| compound | space group | system | theory | remark | result | expt. |
|---|---|---|---|---|---|---|
| Y₃TaO₇ | No. 20 | uniaxial strain ε = +1% along [010] | PBEsol | - | atomic volume 13.2 Å³ per atom | unstrained Y3TaO7 (C2221): volume 13.17 Å³/atom (diffraction) |
| Sn₂Si₂CGe₃ | No. 160 | at 2 GPa | PBEsol | - | atomic volume 21.2 Å³ per atom | - |
| Ag₂CuIn | No. 156 | at 2 GPa | PBEsol | - | density of states within about 0.4 eV of the Fermi energy 0.296 states/eV per atom | - |
| wurtzite GaP | P63mc | - | vdW-DF-cx | without LO-TO splitting | highest-frequency Γ mode without LO–TO splitting 363 cm^-1 | GaP (zincblende, F-43m): highest zone-centre phonon 365 cm⁻¹ (quoted experimental phonon frequency) |
| orthorhombic MgSiN₂ | No. 33 | -1% isotropic strain within the (010) plane | PBEsol | - | reciprocal of the direction-averaged inverse hole effective mass 1.389 m_0; E_strain 1.787 meV atom⁻¹; direction-averaged in-plane stress σip (positive for tension) -2.662 GPa | - |
| fcc Au | - | - | PBEsol | - | unit cell dimension a 4.080 Å; ρ_calc 19.26 g/cm3; average nearest-neighbor distance 2.885 Å; shortest Au–neighbor distance in the first coordination shell 2.885 Å; longest Au–X distance (X = first-shell neighbor) 2.885 Å | a = 4.08 Å (fcc), density 19.32 g/cm³ (ccp, 293 K) |
| CuCrO₂ | No. 12 | - | PBEsol | - | shortest O–neighbor distance in the first coordination shell 1.839 Å; longest O–X distance (X = first-shell neighbor) 1.973 Å | - |
| Ag2CuSn | P3m1 | - | PET-OMat-S (machine-learned potential) | - | formation energy from the elements 0.14 eV atom⁻¹ | - |
| CaHfAg2Sn4 | P4/mmm | -0.5% uniaxial strain along [110] | PBEsol | - | atomic volume 21.9 Å³ per atom | - |
| C14 Laves phase NbFe₂ | No. 194 | +1% isotropic strain within the (0001) plane | RPBE | - | net magnetic moment μ 0.98 μ_B/atom | - |
| IrCo₃GeSi₃ | No. 6 | - | PBE | - | density of states within about 0.2 eV of the Fermi energy 0.432 states/eV per atom; spin polarisation near the Fermi level -22.54 %; max. atomic spin moment ms 0.324 Bohr magnetons | - |
| SrSiN₂ | No. 129 | - | optB88-vdW | - | computed energy band gap 0.00 eV | SrSiN2 (P21/c): optical gap 4.2 eV (roughly, at an unstated temperature) |
| SbBPAs | No. 160 | - | MACE-MPA-0 (machine-learned potential) | - | lowest ω_opt(Γ) (< 0 if imaginary) 46.45 cm^-1 | - |
| NbMoAl₁₀ | No. 148 | - | PET-OMat-S (machine-learned potential) | - | shear modulus (VRH average) 80.77 GPa; aggregate Young's modulus Y (VRH) 193.3 GPa; C11 187.0 GPa; C12 31.27 GPa; C13 78.01 GPa; C33 229.2 GPa | - |
| GeTaCSn | No. 25 | at 20 GPa | PBE | - | longest Ta–X distance (X = first-shell neighbor) 2.013 Å; volume change -15.66 % | - |
| MgZn3SSe2Te | Pm | - | PET-OMAD-S (machine-learned potential) | - | formation energy from the elements -0.71 eV atom⁻¹ | - |
| RbRu₄O₈ | No. 87 | +2.4% isotropic strain within the (001) plane | PET-OMAD-S (machine-learned potential) | - | E_strain 8.969 meV atom⁻¹; direction-averaged in-plane stress σip (positive for tension) 5.020 GPa | - |
| rutile-type WO₂ | - | - | PBE | doubtful: it includes the strain energy of another functional's geometry | formation energy from the elements -1.85 eV atom⁻¹ | WO2 (P21/c): formation enthalpy -589.5 kJ/mol (298.15 K) |
| CoOCl | - | sheet | PBEsol | - | average nearest-neighbor distance 1.987 Å; thickness between the outermost atoms 4.777 Å; unit cell dimension a 3.023 Å; b lattice parameter 3.687 Å; mean distance d_avg of the 6 nearest atoms from the Co site 2.004 Å | - |
| 2H-MoTe₂ | No. 194 | uniaxial strain ε = +3.6% along [11̄00] | rVV10 | doubtful | CBM effective mass 0.61 m_0 | - |
| Co5N8 | F-43m | - | optB88-vdW | doubtful: it includes the strain energy of another functional's geometry | formation energy from the elements 0.54 eV atom⁻¹ | - |
| FeCoB | No. 8 | uniaxial strain ε = -1.6% along [010] | PBEsol | - | computed energy band gap 0.00 eV | - |
| AlSiGeNbO₈ | No. 119 | - | r2SCAN | - | CBM effective mass 1.92 m_0 | - |
| diamond-cubic Ge | - | - | r2SCAN | - | shear modulus (VRH average) 56.71 GPa; aggregate Young's modulus Y (VRH) 134.8 GPa; C11 127.0 GPa; C12 44.56 GPa; C44 70.24 GPa | shear modulus 56.46 GPa, Young's modulus 128 GPa, C11 129 GPa (cubic, single crystal, 298 K), C12 48.23 GPa (single crystal, 298 K), C44 67.1 GPa (diamond structure) |
| TaVO5 | P2/m | - | PBEsol+U | - | computed energy band gap 1.04 eV | - |
| Al6PAs2Sb3 | Pm | - | RPBE | doubtful: it includes the strain energy of another functional's geometry | formation energy from the elements -0.31 eV atom⁻¹ | - |
| Tb₄Co₃Ga₁₆ | No. 123 | - | PBE | - | formation energy from the elements -0.51 eV atom⁻¹ | - |
| MgZnSe2 | P3m1 | - | PET-OMat-S (machine-learned potential) | - | formation energy from the elements -0.97 eV atom⁻¹ | - |
| zinc-blende AlAs | No. 216 | - | HSE06 | - | computed minimum direct energy gap 2.873 eV | smallest direct gap 3.13 eV |
| Zr₃TiN₄ | No. 221 | - | WC | doubtful: it includes the strain energy of another functional's geometry | formation energy from the elements -1.88 eV atom⁻¹ | - |
| Ga₂B₃N₄P | No. 160 | - | LDA | - | density of states within about 0.2 eV of the Fermi energy 0.146 states/eV per atom | - |
| K₂Ge₂Se₅ | No. 11 | - | PET-OMat-S (machine-learned potential) | doubtful | atomic volume 35.0 Å³ per atom | volume 32.08 Å³/atom (diffraction) |